At the r²SCAN level, Ir substituting for Al in L12 TiAl3 in Pm-3m (1 in 24) shows a cell length a of 3.946 Å, a mean distance between the dopant and its 12 nearest neighbours of 2.748 Å and a ΔV_atom/V_atom of -0.734 %.
According to HSE06, the point defect Bi_P in cadmium tin phosphide chalcopyrite (1 in 16) has a cell length a of 5.984 Å, a lattice constant c of 11.67 Å, a mean distance between the dopant and its 4 nearest neighbours of 2.817 Å and a ΔV_atom/V_atom of 2.443 %.
At the r²SCAN level, Sc2Pt4AlGe in Amm2 shows a cell length a of 7.172 Å, a b of 3.528 Å and a lattice constant c of 10.44 Å.
According to r²SCAN, the point defect B_N in delta′-niobium nitride (1 in 18) has a cell length a of 2.987 Å, a lattice constant c of 5.553 Å, a mean distance between the dopant and its 6 nearest neighbours of 2.218 Å and a ΔV_atom/V_atom of 0.650 %.
At the r²SCAN level, Ca2Cu4SiGe in P-3m1 shows a cell length a of 4.109 Å and a lattice constant c of 9.887 Å.
According to r²SCAN+D3(BJ), P substituting for Se (site 1 of 3) in TiSn4S7Se3 in P3m1 (11.1% P) has a cell length a of 3.663 Å, a lattice constant c of 29.53 Å, a mean distance between the dopant and its 3 nearest neighbours of 2.464 Å and a ΔV_atom/V_atom of -1.271 %.
At the r²SCAN level, the point defect Pb_Cu in YCuW2O8 in P2/c (1 in 4) shows a cell length a of 5.088 Å, a b of 5.863 Å, a lattice constant c of 10.97 Å, a mean distance between the dopant and its 4 nearest neighbours of 2.405 Å and a ΔV_atom/V_atom of 2.176 %.
At the r²SCAN level, NbMnRuIr in F-43m shows a cell length a of 6.221 Å.
At the r²SCAN level, the point defect P_N in FeRhCo2N in P2/m (1 in 6) shows a cell length a of 3.759 Å, a b of 3.774 Å, a lattice constant c of 3.955 Å, a mean distance between the dopant and its 6 nearest neighbours of 2.176 Å and a ΔV_atom/V_atom of 3.188 %.
According to PBEsol, a (0001) film of VCo3 (about 14 Å thick) (remark: doubtful) has a cell length a of 4.917 Å, a nearest-neighbor distance averaged over all atoms of 2.399 Å and an out-of-plane distance between the outermost atoms of 11.92 Å.
According to r²SCAN, the point defect Ge_Al (site 2 of 5) in CoAl7 in P2/m (7.14% Ge) has a cell length a of 4.654 Å, a b of 2.817 Å, a lattice constant c of 9.114 Å, a mean distance between the dopant and its 12 nearest neighbours of 2.835 Å and a ΔV_atom/V_atom of 0.389 %.
At the HSE06 level, Na3Sr3La3O2F16 in P1 (middle pair) shows a cell length a of 7.322 Å, a b of 7.386 Å, a lattice constant c of 7.337 Å and a shortest O···O pair distance d_min of 3.681 Å.
According to r²SCAN, Li4Sr3Ge2N6 in C2/m has a cell length a of 6.142 Å, a b of 9.993 Å and a lattice constant c of 6.307 Å. In experiments on it, a = 6.14, b = 10.021, c = 6.313 Å (single crystal, on the paper's own axes).
According to r²SCAN, the point defect Al_Sn in 312 MAX phase Hf3C2Sn (1 in 6) has a cell length a of 3.318 Å, a lattice constant c of 19.67 Å, a mean distance between the dopant and its 12 nearest neighbours of 3.179 Å and a ΔV_atom/V_atom of -0.546 %.
According to r²SCAN, HfSi2C3 in Imm2 has a cell length a of 3.207 Å, a b of 9.867 Å and a lattice constant c of 4.557 Å.
According to r²SCAN, the point defect Hf_Ru in B2 VRu in Pm-3m (25% Hf) has a cell length a of 3.038 Å, a mean distance between the dopant and its 8 nearest neighbours of 2.631 Å and a ΔV_atom/V_atom of 5.325 %.
According to PBEsol, Cs2NaTiF6 in Fm-3m has a cell length a of 8.725 Å.
According to HSE06, Sb substituting for Bi in MnBiNbO5 in P1 (1 in 4) has a cell length a of 5.439 Å, a b of 7.122 Å, a lattice constant c of 7.268 Å, a mean distance between the dopant and its 5 nearest neighbours of 2.190 Å and a ΔV_atom/V_atom of -0.668 %.
At the r²SCAN level, the point defect Zn_Ga (site 4 of 9) in Ir2Ga9 in Pc (1 in 36) shows a cell length a of 6.438 Å, a b of 6.397 Å, a lattice constant c of 8.777 Å, a mean distance between the dopant and its 12 nearest neighbours of 2.837 Å and a ΔV_atom/V_atom of 0.091 %.
According to r²SCAN, the point defect Cd_Nb (8-fold site) in pentaniobium trisilicide in P63/mcm (1 in 20) has a cell length a of 7.552 Å, a lattice constant c of 5.285 Å, a mean distance between the dopant and its 8 nearest neighbours of 2.717 Å and a ΔV_atom/V_atom of 0.516 %.
According to r²SCAN, Cs2NbSBr5 in I4mm has a cell length a of 7.567 Å and a lattice constant c of 11.07 Å.
At the r²SCAN level, ReGaSi in P4/nmm shows a cell length a of 3.189 Å and a lattice constant c of 8.025 Å. In experiments on ReGaSi (P4/nmm), a = 3.194, c = 8.054 Å (primitive tetragonal, ordered MoSi2-related, single crystal, 300 K, single-crystal X-ray diffraction).
According to r²SCAN, ScFeAl5 in P4/mmm has a cell length a of 4.118 Å and a lattice constant c of 6.627 Å.
At the r²SCAN level, the point defect Pb_W in WAl5 in P6322 (1 in 8) shows a cell length a of 4.900 Å, a lattice constant c of 8.974 Å, a mean distance between the dopant and its 12 nearest neighbours of 2.945 Å and a ΔV_atom/V_atom of 2.927 %.